Computed values

tetragonal Ta₂Se (P4/nmm) (+2% (001) biaxial strain) was studied in vdW-DF, where its volume per atom equals 21.3 Å³ per atom. Experimentally, unstrained Ta2Se (P4/nmm) has a volume of 18.67 Å³/atom (diffraction).

Within r²SCAN, tetragonal EuAgSF (P4/nmm) is found to have a volume per atom of 18.4 Å³ per atom.

Within r²SCAN, GeS2 (P3121) (-1.5% biaxial strain in the (0001) plane) is found to have a volume per atom of 22.8 Å³ per atom. In experiments on unstrained GeS2 (I-42d), the volume is 22.88 Å³/atom (diffraction).

orthorhombic Al₄NAs₃ (Amm2) was studied in HSE, where its volume per atom equals 19.2 Å³ per atom.